Computed values

At the r2SCAN meta-GGA level, Au3TlTiS4 [P-43m] shows a volume per atom of 25 Å3/atom.

At the PET-MAD-S 1.6 (machine-learned potential) level, Ba3HfSn2O9 [P-3m1] shows a volume per atom of 14 Å3/atom.

According to optB88-vdW, Mg4SnTe5 [Immm] has a volume per atom of 29 Å3/atom.

According to DFT (PBEsol), ordered LuGaSi0.5Ge1.5O7 [C2/m] has a volume per atom of 10 Å3/atom.

At the SG4 level, Cs2Rb2OAt2 [I4/mmm] shows a volume per atom of 45 Å3/atom.

At the r2SCAN meta-GGA level, ScAg3As2O8 [C2/m] (+2% uniaxial strain along [010]) shows a volume per atom of 13 Å3/atom.

At the PET-OMAD-S+D3(BJ) (machine-learned potential) level, ICl3 [P-1] (at 2 GPa) shows a volume per atom of 25 Å3/atom. Experiment gives ICl3 (P-1) at ambient pressure a volume of 30.47 Å³/atom (diffraction).

At the BEEF-vdW level, Li2LaBiTe4 [P2/m] shows a volume per atom of 31 Å3/atom.